Calculated properties

According to PBE0, KFeCl4 [P21/c] (no spin) (remark: doubtful: the run may have ended in a false, metastable or unconverged electronic or spin state) has a calculated direct gap Eg,dir of 3.173 eV.
In experiments on unstrained SiO2 (P42/mnm), the optical gap is 8.75 eV (single crystal, 290 K, optical absorption threshold). At the GGA-PBEsol level, orthorhombic tridymite (SiO2) [C2221] (-0.75% biaxial strain in the (001) plane) shows a calculated direct gap Eg,dir of 5.619 eV.
According to GW (G₀W₀@PBE), Li3Cl2F [I4/mmm, #139] has a calculated direct gap Eg,dir of 9.281 eV.
According to HSE, BiGaO3 [I4/mcm] has a calculated direct gap Eg,dir of 2.624 eV.
According to HSE06@PBE, an isolated sheet of Sn3S4Se2 has a calculated direct gap Eg,dir of 1.702 eV.
At the HSE06@PBE level, GaAl5Sb6 [Pm, #6] shows a calculated direct gap Eg,dir of 1.460 eV.
At the HSE06@PBE level, monoclinic RbTaO3 shows a calculated direct gap Eg,dir of 5.501 eV.
At the AM05 level, Li2TaNbO6 [R3, #146] shows a calculated direct gap Eg,dir of 4.091 eV.